DFT results

Ba2InPd3 (space group R-3m)
functional: r²SCAN
calculated VBM–CBM gap: 0.0 eV

K2LaNpO6 (space group Fm-3m)
functional: HSE
calculated VBM–CBM gap: 3.2 eV

Na4BrCl3 (space group Pm-3m)
functional: r²SCAN0
calculated VBM–CBM gap: 7.4 eV

Rb2PbCl4 (space group I4/mmm)
functional: r²SCAN+rVV10
calculated VBM–CBM gap: 2.9 eV

La2O5Ti (space group P21/m)
functional: HSE
calculated VBM–CBM gap: 5.0 eV

CMgO6S (space group Imm2)
functional: an optimally tuned hybrid
calculated VBM–CBM gap: 9.9 eV

BrCsHgI2 (space group Pbam)
functional: HSE
calculated VBM–CBM gap: 0.8 eV

Cd2Hg4Pr (space group I4/mmm)
functional: r²SCAN
remark: 4f levels left out
calculated VBM–CBM gap: 0.0 eV

AgBiI4 (space group Imma)
functional: HSE
calculated VBM–CBM gap: 1.9 eV
experimental value: AgBiI4 (rudorffite, hexagonal setting, R-3m): band gap 1.72 eV (powder, UV-vis diffuse reflectance)

CsLi2NbS4 (space group I-42m)
functional: HSE
calculated VBM–CBM gap: 3.0 eV

Zr2Te3I (space group P2/m)
functional: r²SCAN+rVV10
calculated VBM–CBM gap: 0.0 eV

AlNaS2 (space group I-42d)
functional: HSE
calculated VBM–CBM gap: 4.8 eV

Pb2Se5TaTl (space group I4/mcm)
functional: HSE
calculated VBM–CBM gap: 0.8 eV

InAl2P3 (space group P61)
functional: HSE
calculated VBM–CBM gap: 2.6 eV

Na5Te3 (space group Fmmm)
functional: HSE
calculated VBM–CBM gap: 0.1 eV

Ni2OF3 (space group Amm2)
functional: HSE
calculated VBM–CBM gap: 2.4 eV